Calculated properties

Task: estimate the GGA-PBEsol result for hexagonal-diamond germanium (under uniaxial strain of -1% in the [1-100] direction).
Answer: volume 22.8 Å³/atom
In experiments on unstrained Ge (Fd-3m), the volume is 22.64 Å³/atom (298 K, diffraction).

Q: What does DFT-LDA give for MoAs2 (C2/m) (+4.5% uniaxial strain along [001])?
A: The volume is 16.6 Å³/atom.
As measured, unstrained MoAs2 (C2) has a volume of 16.77 Å³/atom (diffraction).